Computed values

Formula, Symmetry, System, observed, Functional, Remark, Result
In3Al2As3Sb2, R3m, -, -, hybrid DFT (HSE06), -, calculated band gap 0.2 eV
Ta4CP, C2/m, -, -, DFT-PBEsol, -, density of states within about 0.2 eV of the Fermi level 0.407 states/eV per atom; shear modulus (Hill average) 109.4 GPa; Young's modulus (Hill average) 281.9 GPa; Poisson's ratio (Hill average) 0.288; longitudinal speed of sound in a polycrystal 5.142 km/s; transverse speed of sound in a polycrystal 2.806 km/s
ZnSe, P6222, -, ZnSe (F-43m): volume = 22.76 Å³/atom (diffraction), optPBE-vdW, -, volume 22 Å³/atom
Ta2NbN3, P-62c, -, -, DFT (LDA), doubtful: it includes the strain energy of another functional's geometry, formation energy -1.6 eV/atom
orthorhombic Cd3Hg2S4Te, Imm2, "(100) biaxial strain, ε = -3%", -, DFT (r2SCAN), without LO-TO splitting, highest zone-center phonon frequency 283 cm-1
trigonal Zn6S3Se2Te, P3m1, "(0001) biaxial strain, ε = +0.75%", -, DFT (LDA), -, "energy relative to the unstrained cell 1.064 meV/atom; mean in-plane stress, positive in tension 1.065 GPa"
rutile VO2, P42/mnm, +1% uniaxial strain along [110], -, BEEF-vdW, -, net magnetic moment 0.3 μB/atom
monoclinic CdGeAsSb, Cc, -, -, DFT (r2SCAN), -, volume 28 Å³/atom
Ti6WMoC4, R3m, -, -, SOGGA, -, formation energy -0.6 eV/atom
trigonal Ba3TiSn2O9, P-3m1, -, -, DFT (r2SCAN), -, static dielectric constant 29
hexagonal MgAgSb, P6_3mc, -, -, DFT (LDA), -, formation energy -0.2 eV/atom
monoclinic CuBi3O6, P2/m, -, -, MACE-MPA-0 (machine-learned potential), -, volume 15 Å³/atom
tetragonal MgTaN2, I4_1/amd, -, -, DFT-PBEsol, -, formation energy -1.2 eV/atom
Zr4RuCu, Cmmm, +0.5% biaxial strain in the (100) plane, -, DFT (r2SCAN), -, lattice constant a 4.604 Å; lattice constant b 10.82 Å; lattice constant c 4.645 Å; density 7.602 g/cm³; mean distance to the nearest neighbour 2.830 Å; shortest distance from Zr to its first shell of neighbours 2.827 Å
chalcopyrite ZnSnAs2, I-42d, -2.4% uniaxial strain along [001], -, PET-OMat-S+D3(BJ) (machine-learned potential), -, "energy relative to the unstrained cell 2.137 meV/atom; uniaxial stress, positive in tension -1.112 GPa"
rhombohedral Ba3Sb2O8, R-3m, -, -, AK13, -, mean electronic relative permittivity 3.264; long-wavelength refractive index (mean over directions) 1.807; birefringence (extraordinary less ordinary index) 0.061